DFT results

Crystal & Symmetry & Case & Theory & Remark & Result & expt. \\
\hline
tetragonal Ca$_{4}$SnTe$_{5}$ & P4/nmm, #129 & - & HSE06 & - & calculated direct gap E$_{g}$^dir 0.92 eV; calculated band gap including spin-orbit coupling 0.77 eV & - \\
TaRhGe & F-43m & (100) surface & r2SCAN+rVV10 & may be polar & surface energy 2.8 J m-2 & - \\
AcSb2 & C2/m & - & r2SCAN+rVV10 & - & magnetic moment per atom 0.0 μB/atom & - \\
tetragonal Ba$_{2}$Gd$_{2}$O$_{5}$ & P4mm, #99 & (100) face & r²SCAN & - & surface energy 0.7 J m-2 & - \\
beta-NV$_{2}$ & - & - & r²SCAN & - & ρ$_{ph}$(300 K) along the most conductive axis 30.49 μΩ·cm & - \\
rhombohedral CaGeO$_{3}$ & R$\bar{3}$, #148 & - & r²SCAN & - & bulk modulus B 159 GPa & CaGeO3 (orthorhombic GdFeO3-type perovskite, Pnma): bulk modulus 198 GPa (ceramic, ultrasonic measurement) \\
cubic H$_{3}$Hf & Pm$\bar{3}$n, #223 & - & r²SCAN & - & calculated density 11.05 g cm⁻³; formation energy with respect to competing phases 92 meV atom⁻¹; cohesive energy (E$_{coh}$) 3.68 eV atom⁻¹; DOS at the Fermi level 0.18 per eV per atom & - \\
tetragonal B$_{12}$Na$_{2}$Si$_{3}$ & P4$_{2}$/mmc, #131 & - & HSE06 & - & calculated direct gap E$_{g}$^dir 1.51 eV & - \\